First-principles data

LDA predicts that La3In2Ga (P-3m1, No. 164) (uniaxial strain ε = -1.5% along [11-20]) has a density of states within about 0.2 eV of the Fermi level of 0.675 states/eV per atom.
PET-OMat-S (machine-learned potential) predicts that HfWGa4 (F-43m, No. 216) has a lowest optical phonon at the zone centre (negative if imaginary) of -40.40 cm⁻¹.
WC gives LuTi2Al2Ga2 (Imm2, No. 44) (remark: doubtful: it includes the strain energy of another functional's geometry) an energy of mixing from LuTi2Ga4 and LuTi2Al4 in the I4/mmm structure of -2.176 meV/atom.
GGA-PBEsol gives thallium lead iodide (TlPbI3) (R-3, No. 148) (remark: without LO-TO splitting) a highest zone-center phonon frequency of 96 cm⁻¹.
SG4 gives body-centered cubic niobium ((001) plane strained biaxially by -1%) a density of states within about 0.2 eV of the Fermi level of 1.483 states/eV per atom, a mean Fermi velocity of 5.725 10⁵ m/s, a Drude plasma energy (mean over directions) of 9.464 eV, a Drude plasma energy (in the basal plane) of 9.516 eV, a Drude plasma energy (along c) of 9.358 eV and a resistivity times mean free path, ρλ (mean over directions) of 3.815 10⁻¹⁶ Ω m². In the lab, unstrained Nb (Im-3m) shows a plasma energy of 7.21 eV (from infrared Drude fit, optical) and a product of resistivity and mean free path of 3.72 10⁻¹⁶ Ω m² (the material constant of Mayadas et al.).
r²SCAN gives Sc2In2AlN5 (R3m, No. 160) (same cell size and shape as Sc2Ga2AlN5) a mean distance to the nearest neighbour of 2.126 Å and a mean distance from the In site to its 6 nearest neighbours of 2.212 Å.
PET-OMat-S (machine-learned potential) predicts that TaNb3BC3 (Cm, No. 8) has a volume of 11 Å³ per atom.
DD-r2SCANH+SOC gives CaScLiS3 (C2/m) a computed smallest direct gap of 2.947 eV.
PET-MAD-S 1.6 (machine-learned potential) predicts that CuAuZnPbSe4 (I-4, No. 82) has a bulk modulus of 52 GPa.
EAM (force field) predicts that Ti4NiPd (Cmmm, No. 65) has a volume of 16 Å³ per atom.
GGA-PBEsol gives SiGeN2O (P1, No. 1) (remark: without LO-TO splitting) a highest zone-center phonon frequency of 935 cm⁻¹.
PET-MAD-S 1.6 (machine-learned potential) gives hexagonal La2O3 (P-3m1) (+3.6% shear strain between [1-100] and [0001]) an energy relative to the unstrained cell of 3.432 meV/atom and a shear stress of 1.923 GPa.
HSE06 predicts that TlPF6 (R-3) has a lowest optical phonon at the zone centre (negative if imaginary) of 15.99 cm⁻¹.
GFN1-xTB (tight binding) gives γ-Si3N4 (Fd-3m) a volume of 9 Å³ per atom. When Si3N4 (P63/m) is measured, the volume is 10.39 Å³/atom (200 K, diffraction).
HSE06 predicts that VCoGe (P63/mmc) (-0.8% biaxial strain in the (0001) plane) has an energy relative to the unstrained cell of 2.182 meV/atom and a mean in-plane stress, positive in tension of -3.649 GPa.
GGA-PBEsol predicts that V6Ga2C (Immm, No. 71) has a lowest optical phonon at the zone centre (negative if imaginary) of 85.58 cm⁻¹.
SevenNet-l3i5 (machine-learned potential) predicts that V2CSn MAX phase (P63/mmc) has a lowest optical phonon at the zone centre (negative if imaginary) of 57.19 cm⁻¹.
EV93 gives strontium stannate (SrSnO3) (Cmcm, No. 63) a computed band gap of 3.0 eV. Experiment gives SrSnO3 (Pnma) an optical gap of 3.88 eV (298 K, direct allowed, undoped sample, UV-visible absorption).
BEEF-vdW gives ZrTa2Rh9 (P-3m1, No. 164) a volume of 15 Å³ per atom.
PET-MAD-S 1.6 (machine-learned potential) gives Pt2SnSiS2 (P2_1, No. 4) a formation energy of -0.7 eV per atom.
r2SCAN+D3(BJ) gives potassium niobate (KNbO3) (Amm2, No. 38) a mean electronic relative permittivity of 4.979 and a long-wavelength refractive index (mean over directions) of 2.231. When KNbO3 (Amm2) is measured, the electronic permittivity is 4.5 (single crystal, at 1060 nm, square of refractive index at 1.06 um) and the refractive index is 2.3.
r2SCAN+SOC predicts that TiTaNbC3 (Imm2) has a computed band gap of 0.0 eV.
HSE06 gives Sc2Al3Ge (R-3m, No. 166) a bulk modulus of 95 GPa.
HSE06 predicts that CoNiAg (I4mm, No. 107) (remark: doubtful: the cell isn't fully relaxed) has a volume of 14 Å³ per atom.